DFT results

1. Dy4GaSbS9 [Aea2]: PBEsol cell volume per atom 21.0 A^3/atom; vs experiment: volume 21.73 Å³/atom (293 K, diffraction)
2. barium yttrium gallium telluride (Ba2YGaTe5) [No. 36], geometry optimized at the r²SCAN+rVV10 level: HISS computed minimum vertical gap between the valence and conduction bands 1.30 eV; vs experiment: band gap 1.08 eV (powder, diffuse reflectance)